With PBEsol, we obtain for gallium incorporated on the aluminum sublattice (site 5 of 8) in Ti3MoAl8 (Imm2) (dopant: Ga, 12.5%) an average DOS within approximately ±0.4 eV of the Fermi level of 0.554 states/eV per atom.

With LDA, we obtain for the (010) surface of BeZnSTe (Cm) (9.7 Å film) an EA of 3.68 eV.

Calculations on SnCd2Se2Te (P3m1) with PBEsol+D3 yield an average DOS within approximately ±0.4 eV of the Fermi level of 0.140 states/eV per atom.

With PBEsol, we obtain for bismuth incorporated on the tin sublattice in InSnO3Br (Pmmm) (1 of 4 replaced) a substitutional energy of 1.30 eV.

With PET-MAD-S 1.6 (machine-learned potential), we obtain for zirconium incorporated on the scandium sublattice in ScAlN2 (R-3m) (+2% biaxial strain in the (0001) plane (cubic {111}), 1 in 8 substituted) a substitutional energy of 0.58 eV.

Calculations on a neutral carbon-site vacancy (site 2 of 3) in Hf3W3C5 (Cm) (33-site supercell, all Δμ = 0 relative to the elemental phases) with PBE (remark: doubtful: it includes the strain energy of another functional's geometry) yield a formation enthalpy of 1.20 eV.

With r2SCAN+rVV10, we obtain for a neutral aluminum-site vacancy (site 3 of 3) in ScAl3O6 (R3) (40-site supercell, all Δμ = 0 relative to the elemental phases) a formation enthalpy of 12.78 eV.

With MACE-MPA-0 (machine-learned potential), we obtain for silicon incorporated on the antimony sublattice (5-fold site) in a sheet of Sb2STe2 (1 of 12 replaced) a substitutional energy of 0.55 eV.

With PET-OMat-S (machine-learned potential), we obtain for a neutral yttrium-site vacancy in Li3YBi2 (P-3m1) (36-site supercell, all Δμ = 0 relative to the elemental phases) a formation enthalpy of 3.14 eV.

Calculations on a neutral S vacancy in Ge2STe (Cm) (36-atom cell, from the pure elements) with r2SCAN (remark: doubtful: it includes the strain energy of another functional's geometry) yield a formation enthalpy of 2.03 eV.

With r2SCAN+rVV10, we obtain for WHf2ReSe8 (Pmm2) an average DOS within approximately ±0.4 eV of the Fermi level of 0.369 states/eV per atom.

Calculations on Ni2GeSi (P21) with r2SCAN yield an average DOS within approximately ±0.2 eV of the Fermi level of 0.336 states/eV per atom.

With revPBE, we obtain for the (0001) surface of In (P63/mmc) (19.4 Å film) an electron work function of 3.70 eV. In experiments on In (I4/mmm), the work function is 4.12 eV.

With PBEsol, we obtain for the (010) surface of SnGe2SeTe2 (Cm) (6.3 Å film) a calculated bandgap energy of 0.39 eV.

With r2SCAN, we obtain for B substituting for C (site 2 of 2) in Nb6AlSiC4 (P-6m2) (1 in 16) a substitutional energy of -0.01 eV.

With PBE, we obtain for LiCa2Ag3 (P-3m1) (remark: doubtful: the cell and its end members may not have kept one structure) an enthalpy of mixing ΔH_mix from the Pm-3m end members LiAg and CaAg of 41.58 meV atom⁻¹.

With vdW-DF-C09, we obtain for a 2D sheet of Ge2Al2S5 (P-3m1) (layer number N = 1) an ionization energy of 5.39 eV.

With PBEsol, we obtain for a (111)-oriented surface of fcc silver (12.0 Å slab) an electron work function of 4.55 eV. Experiment gives the (111) surface of Ag (Fm-3m) a work function of 4.42 eV (single crystal, (111) face).

Calculations on TaGeSi (P3212) with optB88-vdW yield an average DOS within approximately ±0.2 eV of the Fermi level of 0.382 states/eV per atom.

Calculations on a neutral interstitial carbon atom in LaY (R3m) (24-site supercell) with PBE yield an average DOS within approximately ±0.4 eV of the Fermi level of 1.534 states/eV per atom.

Calculations on the (101) surface of Zr2Si (I4/mcm) (10.3 Å film) with PBE yield an electron work function of 2.87 eV.

Calculations on a thin (001)-oriented layer of Pt2Ni3Cu (thickness ≈ 12 Å, indexed as {101} in the underlying tetragonal cell, Ir substituted for the outermost Ni) with PBE yield an average DOS within approximately ±0.2 eV of the Fermi level of 1.399 states/eV per atom, a spin polarization near the Fermi level of -22.04 % and a highest spin moment of any atom of 0.513 Bohr magnetons.

With LDA, we obtain for a 2D sheet of tungsten ditelluride an ionization energy of 4.97 eV.

With PBE, we obtain for fluorine incorporated on the nitrogen sublattice in cubic zirconium nitride (1 of 16 replaced) an average DOS within approximately ±0.4 eV of the Fermi level of 0.333 states/eV per atom.

Calculations on a 2D sheet of titanium disulfide (P63/mmc) (3-layer stack) with PBE+D3(BJ) yield an energy of cleavage of 0.51 J/m^2.

Calculations on Ti5NiBSi2 (Amm2) with PBE yield an average DOS within approximately ±0.4 eV of the Fermi level of 0.927 states/eV per atom.

With HSE03, we obtain for MgCdO2 (P-4m2) (remark: doubtful: it includes the strain energy of another functional's geometry) an enthalpy of mixing ΔH_mix from the F-43m end members CdO and MgO of 8.283 meV atom⁻¹.

Calculations on a (11-20)-oriented surface of dinickel germanide (P63/mmc) (7.9 Å slab) with PW91 yield an average DOS within approximately ±0.2 eV of the Fermi level of 0.679 states/eV per atom.

Calculations on the (100) surface of SnSi2Ge3 (I-4m2) (8.1 Å film, hydrogen-capped) with PBEsol yield an ionization energy of 4.36 eV.

With LDA, we obtain for a (001)-oriented surface of low cristobalite (silica) (6.8 Å slab) a surface energy σ of 2.28 J/m^2. Experiment gives SiO2 (amorphous) a mean surface energy of 0.259 J/m² (296 K, surface in air, HF solution calorimetry).

With MACE-MPA-0 (machine-learned potential), we obtain for bromine incorporated on the selenium sublattice (site 1 of 4) in HfZrSe4 (P-3m1) (1 of 24 replaced) (remark: doubtful: it includes the strain energy of another functional's geometry) a substitutional energy of -0.43 eV.

Calculations on a 2D sheet of InGa3Se4 (Cm) (layer number N = 1) with LDA (remark: doubtful: it includes the strain energy of another functional's geometry) yield a ΔEf of -0.49 eV per atom.